First-principles data

Task: estimate the DFT (PBE) result for substitutional Zn on the B site in B₂Te₅ (I4/m, No. 87) (doped with 6.25% zinc).
Answer: a 7.945 Å, unit cell dimension c 6.222 Å, ⟨d_NN⟩ (dopant site, 4-fold coordination) 2.623 Å and ΔV/V (per-atom volumes) 0.032 %

Task: estimate the DFT (PBEsol) result for hexagonal ScCrC2 (P63/mmc, #194).
Answer: a 3.221 Å and unit cell dimension c 8.951 Å

Q: What does r2SCAN meta-GGA give for vanadium replacing Ti in orthorhombic ordered Hf0.5Ti0.5N (Pmmn, #59) (1 of 8 replaced)?
A: The a is 3.043 Å, the b lattice parameter is 5.290 Å, the unit cell dimension c is 5.232 Å, the ⟨d_NN⟩ (dopant site, 6-fold coordination) is 2.152 Å and the ΔV/V (per-atom volumes) is -0.570 %.

Task: estimate the DFT (PBE) result for triclinic Li9Al4 (P-1, #2).
Answer: a 4.464 Å, b lattice parameter 5.360 Å and unit cell dimension c 9.589 Å

Q: What does DFT (PBEsol) give for rhombohedral TlNaF2 (R-3m, #166)?
A: The a is 3.493 Å, the unit cell dimension c is 18.46 Å, the density is 6.779 g/cm^3, the average nearest-neighbor distance is 2.458 Å and the shortest interatomic distance d_min is 2.368 Å.

Task: estimate the r2SCAN meta-GGA result for Ge substituting for Ga (site 3 of 4) in Ga4Al3Sb7 (Cm) (1 in 12).
Answer: a 7.571 Å, b lattice parameter 4.373 Å, unit cell dimension c 24.92 Å, ⟨d_NN⟩ (dopant site, 4-fold coordination) 2.711 Å and ΔV/V (per-atom volumes) 0.776 %

Task: estimate the DFT (PBEsol) result for orthorhombic Ti8CN3 (Cmmm, #65).
Answer: a 6.958 Å, b lattice parameter 6.961 Å and unit cell dimension c 6.062 Å

Q: What does r2SCAN meta-GGA give for monoclinic CdBiS2Br (C2/m, #12)?
A: The a is 13.07 Å, the b lattice parameter is 4.032 Å, the unit cell dimension c is 9.654 Å, the density is 6.077 g/cm^3, the average nearest-neighbor distance is 2.651 Å and the lattice angle β of the conventional cell is 91.54 degrees.
Experiment gives CdBiS2Br (C2/m) a = 12.977 Å (293.15 K, X-ray diffraction, on the paper's own axes).

Task: estimate the DFT (PBE) result for tetragonal ordered Ga0.75Al0.25P (P-4m2, #115).
Answer: a 3.898 Å and unit cell dimension c 10.99 Å

Task: estimate the DFT (PBEsol) result for a sheet of InSbTe3.
Answer: a 4.249 Å, b lattice parameter 7.226 Å and separation of the outermost nuclei along the surface normal 7.185 Å

Q: What does DFT (PBEsol) give for half-Heusler lithium zinc arsenide (F-43m, #216)?
A: The a is 5.882 Å, the density is 4.806 g/cm^3, the average nearest-neighbor distance is 2.547 Å and the mean nearest-neighbour (NN) distance of arsenic for a coordination number of 8 is 2.547 Å.
When it is measured, a = 5.939 Å (powder, X-ray diffraction) and the density is 4.58 g/cm³ (zincblende).

Task: estimate the DFT (PBEsol) result for orthorhombic TlVO3 (thallium metavanadate) (Pbcm, #57).
Answer: a 5.169 Å, b lattice parameter 10.95 Å, unit cell dimension c 5.760 Å, density 6.177 g/cm^3, average nearest-neighbor distance 1.906 Å and shortest interatomic distance d_min 1.638 Å
Measurements on TlVO3 (Pbcm) find a = 5.16, b = 11.22, c = 5.73 Å (X-ray diffraction, on the paper's own axes) and a density of 6.09 g/cm³ (290 K).

Task: estimate the DFT (PBEsol) result for trigonal Pd2Ge (P31m, #157).
Answer: a 6.719 Å and unit cell dimension c 3.384 Å

Q: What does DFT (PBEsol) give for ferroelectric LN?
A: The a is 5.133 Å, the unit cell dimension c is 13.81 Å, the density is 4.674 g/cm^3, the average nearest-neighbor distance is 1.917 Å and the mean nearest-neighbour (NN) distance of niobium for a coordination number of 6 is 1.997 Å.
As measured, it has a = 5.147, c = 13.862 Å (hexagonal) and a density of 4.64 g/cm³ (trigonal 3m, single crystal).

Q: What does DFT (PBE) give for Cd_In (site 2 of 2) in rhombohedral ordered In0.5Ga0.5P (R3m, #160) (in-plane biaxial strain of -1%, (0001) orientation (pseudocubic {111}), 1-in-8 substitution)?
A: The a is 4.012 Å, the unit cell dimension c is 40.18 Å, the ⟨d_NN⟩ (dopant site, 4-fold coordination) is 2.534 Å and the ΔV/V (per-atom volumes) is 0.341 %.

Q: What does DFT (PBEsol) give for C substituting for N (next to 1 Si) in ZrGe3Si2N8 (R-3m) (1 in 16)?
A: The a is 5.898 Å, the unit cell dimension c is 14.17 Å, the mean dopant–nearest-neighbour distance is 1.858 Å and the ΔV/V (per-atom volumes) is 0.766 %.

Task: estimate the r2SCAN meta-GGA result for Sb_Zr (site 2 of 2) in orthorhombic Zr3SiO8 (Cmmm, #65) (1 of 6 replaced).
Answer: a 6.646 Å, b lattice parameter 6.639 Å, unit cell dimension c 6.268 Å, ⟨d_NN⟩ (dopant site, 6-fold coordination) 2.118 Å and ΔV/V (per-atom volumes) 0.277 %

Q: What does DFT (PBE) give for trigonal Mo3RuNi2Si3 (P3m1, #156)?
A: The a is 3.955 Å and the unit cell dimension c is 10.11 Å.

Task: estimate the PBE+D3(BJ) result for monoclinic HfSn3S7Se (Pm, #6).
Answer: a 6.384 Å, b lattice parameter 3.656 Å and unit cell dimension c 11.72 Å

Q: What does DFT (PBE) give for Al_Ge (site 5 of 5) in trigonal ordered Ge0.625Si0.375 (P3m1, #156) (1 of 20 replaced)?
A: The a is 3.983 Å, the unit cell dimension c is 13.13 Å, the ⟨d_NN⟩ (dopant site, 4-fold coordination) is 2.457 Å and the ΔV/V (per-atom volumes) is 0.249 %.

Task: estimate the DFT (PBEsol) result for orthorhombic ordered Ta0.25Nb0.75N (Pmm2, #25).
Answer: a 2.955 Å, b lattice parameter 5.518 Å and unit cell dimension c 5.118 Å

Q: What does DFT (PBEsol) give for Sn substituting for Bi in NiAs-type PtBi (P63/mmc) (25% Sn)?
A: The a is 4.304 Å, the unit cell dimension c is 5.486 Å, the ⟨d_NN⟩ (dopant site, 6-fold coordination) is 2.819 Å and the ΔV/V (per-atom volumes) is -2.697 %.

Task: estimate the rev-vdW-DF2 result for P_Se (next to 3 Pt) in trigonal HfPtSe4 (P-3m1, #164) (1 of 16 replaced).
Answer: a 3.734 Å, unit cell dimension c 11.31 Å, ⟨d_NN⟩ (dopant site, 3-fold coordination) 2.382 Å and ΔV/V (per-atom volumes) -1.830 %

Task: estimate the DFT (PBE) result for Al8P2As3Sb3 (P3m1).
Answer: a 4.133 Å and unit cell dimension c 27.27 Å